Computed values

[GW (G0W0 from PBE)] CaZn2N2 (P-3m1): calculated smallest direct gap = 1.016 eV [experimental value: band gap = 1.9 eV (crystalline CaZn2N2, powder, 300 K, optical absorption)]
[MACE-MPA-0 (machine-learned potential)] MnFeNi6 (P4/mmm), ε_biax = +1.5% in the (100) plane: energy relative to the unstrained cell = 4.108 meV/atom, mean in-plane stress, positive in tension = 3.739 GPa
[PBE] cubic CsPbCl3, ε_biax = +1.6% in the (001) plane: volume = 38.6 Å³ per atom [experimental value: unstrained CsPbCl3 (Pm-3m): volume = 35.22 Å³/atom (diffraction)]
[MACE-MPA-0 (machine-learned potential)] Ti2Nb3N5 (P-6m2), ε_biax = +1.6% in the (0001) plane: volume = 10.7 Å³ per atom
[MACE-MPA-0 (machine-learned potential)] CoCd (P-6m2): bulk modulus = 114 GPa
[PET-OMat-S (machine-learned potential)] Mn2CoNi (Pmmm) (remark: not the ground state): volume = 10.6 Å³ per atom
[r²SCAN+rVV10] VReS4 (P-6m2), under 6 GPa pressure: lattice constant a = 3.113 Å, lattice constant c = 11.24 Å, density = 6.434 g/cm³, mean distance to the nearest neighbour = 2.347 Å, mean distance from the V site to its 6 nearest neighbours = 2.315 Å
[PBEsol] Cu2TlSe2O10 (C2/m): largest spin moment on one atom = 0.017 μB